Computed values

In₂GaP₃ (space group Imm2, no. 44) | PBE+D3 | calculated smallest direct gap 0.709 eV
BiGaO3 (space group R3c) | PBE | calculated smallest direct gap 3.377 eV
w-BN (space group P6₃mc, no. 186) | GW (G0W0 from PBE) | calculated smallest direct gap 10.27 eV; vs measured: BN (hexagonal (layered), P63/mmc): smallest direct gap 6.42 eV (film, 300 K, photocurrent excitation spectroscopy)
InAlO3 (space group Cc), +1.5% uniaxial strain along [010] | HSE06@PBE | calculated smallest direct gap 3.903 eV
YScTa₂O₈ (space group P2, no. 3) | GW (G0W0 from PBE) | calculated smallest direct gap 5.987 eV
Cs₃CuO (space group P6₃/mmc, no. 194), +1% strain along [11̄00], no Poisson relaxation | HSE06 | calculated smallest direct gap 2.449 eV
SnGe3Si2N8 (space group Pm), -1.5% uniaxial strain along [100] | PBE+D3 | calculated smallest direct gap 2.246 eV
Ga₅AlN₆ (space group R3, no. 146), (0001) in-plane biaxial strain of -0.8% | PBEsol | calculated smallest direct gap 2.292 eV
cubic HfO₂ (space group Fm3̄m, no. 225) | PBE | calculated smallest direct gap 3.827 eV; vs measured: HfO2 (monoclinic, P21/c): smallest direct gap 5.61 eV (powder, 300 K, diffuse reflectance)
ordered In₀.₂₅Ga₀.₇₅Se (space group P3m1, no. 156) | rev-vdW-DF2 | calculated smallest direct gap 0.408 eV
ScZnInO₄ (space group R3m, no. 160), under +3% shear between [0001] and [112̄0] | LDA | calculated smallest direct gap 1.827 eV
ordered Mg₀.₅Cd₀.₅S (space group R3̄m, no. 166), (0001) in-plane biaxial strain of +1.5%, no out-of-plane cell relaxation | PBE0@PBE | calculated smallest direct gap 3.115 eV
MoS₂, sheet, uniaxially strained in-plane by +1.6%, normal to a shortest lattice vector | HSE06@PBE | calculated smallest direct gap 2.304 eV
ordered Ga₀.₇₅Al₀.₂₅P (space group Amm2, no. 38), (001) in-plane biaxial strain of -1% | PBE0@PBE | calculated smallest direct gap 3.071 eV
rock-salt YbO | PBE (remark: 4f levels left out) | calculated smallest direct gap 3.617 eV; vs measured: YbO (Fm-3m): band gap 0.25 eV (film, optical absorption)
BiSe₂ (space group C2/m, no. 12) | TPSS | calculated smallest direct gap 0.823 eV
CsAu (space group Pm3̄m, no. 221) | PBE0 | calculated smallest direct gap 2.210 eV
BaAl2HfO6 (space group Imm2) | AM05 | calculated smallest direct gap 3.796 eV
TaNbO₅ (space group Pmm2, no. 25) | HSE06@PBE | calculated smallest direct gap 4.557 eV
CsLuS₂ (space group P6₃/mmc, no. 194), (0001) in-plane biaxial strain of +3%, no out-of-plane cell relaxation | HSE06 | calculated smallest direct gap 3.906 eV
Be₃CdS₃Se (space group R3m, no. 160), in the unit cell of Be₃ZnS₃Se | r2SCANh | calculated smallest direct gap 2.486 eV
tetragonal WO₃ (space group P4/ncc, no. 130), -1.5% [110] uniaxial strain | PBEsol | calculated smallest direct gap 1.126 eV; vs measured: unstrained WO3 (P21/c): smallest direct gap 3.5 eV (direct optical gap, photoelectrochemical)
HfSn₃S₇Se (space group P3m1, no. 156), pressurized to 1.5 GPa | HSE06@PBE | calculated smallest direct gap 1.963 eV
GeO (space group Pmn2₁, no. 31) | PBE | calculated smallest direct gap 1.878 eV